Pd2AuGaO5 (#6); r2SCAN; volume per atom: 12.8 A^3/atom
NiTi2Te5 (#6); r2SCAN+rVV10; D_calc: 6.43 g/cm³; ΔE vs. competing phases: 10 meV atom⁻¹; E_coh: 4.08 eV per atom; DOS(EF): 0.39 per eV per atom
VCrGaN (#186); r2SCAN; bulk modulus K: 154 GPa
Co2Sb2O5 (#92); r2SCAN+U+rVV10; formation energy: -1.31 eV per atom
Fe7Si (#200), (321) facet; r2SCAN; surface energy: 2.21 J m⁻²
BiCu3SnS4 (#8); r2SCAN+rVV10; volume per atom: 20.8 A^3/atom
NaPdZn (#10); r2SCAN; D_calc: 4.96 g/cm³; ΔE vs. competing phases: 16 meV atom⁻¹; E_coh: 2.60 eV per atom; DOS(EF): 0.30 per eV per atom
TeO3 (#70); r2SCAN; volume per atom: 14.0 A^3/atom; vs measured: TeO3 (R-3c): volume 11.35 Å³/atom (diffraction)